DFT results

With PBE0, we obtain for Na2CdGe2S6 (space group Cc) an energy of formation of -0.8 eV per atom.
Experiment gives ZrNi (Cmcm) a formation enthalpy of -97.1 kJ/mol (powder, calorimetry). Calculations on B33 ZrNi with PBE yield an energy of formation of -0.5 eV per atom.
Experimentally, CuFeS2 (I-42d) has a formation enthalpy of -45.5 kcal/mol (298 K). Calculations on chalcopyrite copper iron disulfide with HSE06 yield an energy of formation of -0.6 eV per atom.
With r2SCAN+D4, we obtain for thortveitite-type manganous pyrophosphate (space group C2/m) an energy of formation of -2.4 eV per atom.
Experimentally, IrGe (Pnma) has a formation enthalpy of -66.2 kJ/mol (by direct synthesis calorimetry). With BEEF-vdW, we obtain for the iridium germanide IrGe (space group Pnma) an energy of formation of -0.3 eV per atom.
In the lab, InAs (F-43m) shows a formation enthalpy of -58.6 kJ/mol (298 K). Calculations on indium(III) arsenide with r2SCANh yield an energy of formation of -0.4 eV per atom.
When WOF4 (monoclinic, C2/m) is measured, the formation enthalpy is -1445 kJ/mol. Calculations on WOF4 (space group P-1) with revPBE+D3 (remark: D3 may have made this false) yield an energy of formation of -2.5 eV per atom.
Measurements on Rb2O (Fm-3m) find a formation enthalpy of -82.9 kcal/mol (298 K). With PBE, we obtain for antifluorite dirubidium oxide (space group Fm3̄m) an energy of formation of -0.9 eV per atom.
With HSE06+D3, we obtain for the lanthanum silicide La₅Si₃ (space group I4/mcm) an energy of formation of -0.8 eV per atom.
Measurements on La2O2S (P-3m1) find a formation enthalpy of -1724 kJ/mol (powder, average of compiled experimental values). Calculations on hexagonal lanthanum oxysulphide with BEEF-vdW yield an energy of formation of -3.2 eV per atom.
Measurements on Ge3N4 (phase not stated) find a formation enthalpy of -15.1 kcal/mol (298 K). With optB88-vdW, we obtain for phenacite-type germanium(IV) nitride an energy of formation of -0.1 eV per atom.
Calculations on ZrAu2 (space group I4/mmm) with HSE06 yield an energy of formation of -0.6 eV per atom.
Experiment gives Li2BeF4 (R-3) a formation enthalpy of -2273.6 kJ/mol, or -3.3663 eV/atom (phenacite type, 298.15 K, derived from calorimetric enthalpies of mixing). Calculations on lithium tetrafluoroberyllate (space group R3̄) with LDA yield an energy of formation of -3.3 eV per atom.
When ZnSnAs2 (I-42d) is measured, the formation enthalpy is -58.6 kJ/mol. Calculations on chalcopyrite zinc tin diarsenide with SCAN yield an energy of formation of -0.2 eV per atom.
Experimentally, LuNi (Pnma) has a formation enthalpy of -95 kJ/mol (give or take 0.023, by high-temperature direct synthesis calorimetry). With BEEF-vdW, we obtain for the Lu-Ni compound LuNi (space group Pnma) an energy of formation of -0.5 eV per atom.
Experiment gives MnTe2 (Pa-3) a formation enthalpy of -0.4339 eV/atom. Calculations on pyrite-type manganese ditelluride (space group Pa3̄) with BEEF-vdW yield an energy of formation of -0.2 eV per atom.
With r2SCAN0, we obtain for the lead bismuth vanadium oxide Pb₃BiV₃O₁₂ (space group Cc) an energy of formation of -2.1 eV per atom.
Measurements on TaCl4 (C2/m) find a formation enthalpy of -1.461 eV/atom (monoclinic, 298 K). Calculations on tantalum(IV) chloride (space group C2/m) with LAK yield an energy of formation of -1.7 eV per atom.
Experiment gives NaBr (Fm-3m) a formation enthalpy of -361 kJ/mol (compiled standard enthalpy). With revTPSS, we obtain for rock-salt NaBr (space group Fm-3m) an energy of formation of -1.7 eV per atom.
Calculations on Cs2PdSe8 (space group I41/acd) with r2SCAN+rVV10 yield an energy of formation of -0.6 eV per atom.
As measured, PbCrO4 (P21/c) has a formation enthalpy of -930.9 kJ/mol, or -1.608 eV/atom (298.15 K). Calculations on lead(II) chromate (space group P2₁/c) with PBE+D3 (remark: D3 may have made this false) yield an energy of formation of -1.7 eV per atom.
When ScRu (Pm-3m) is measured, the formation enthalpy is -89 kJ/mol (powder, direct synthesis calorimetry). Calculations on B2 ScRu with vdW-DF3-opt2 yield an energy of formation of -0.5 eV per atom.
In experiments on Cr23C6 (Fm-3m), the formation enthalpy is -327 kJ/mol (298 K). With PBE, we obtain for Cr23C6 (space group Fm-3m) an energy of formation of -0.1 eV per atom.
In experiments on ZnO (P63mc), the formation enthalpy is -350.5 kJ/mol (wurtzite, 298.15 K). Calculations on wurtzite ZnO (space group P63mc) with BLYP yield an energy of formation of -1.5 eV per atom.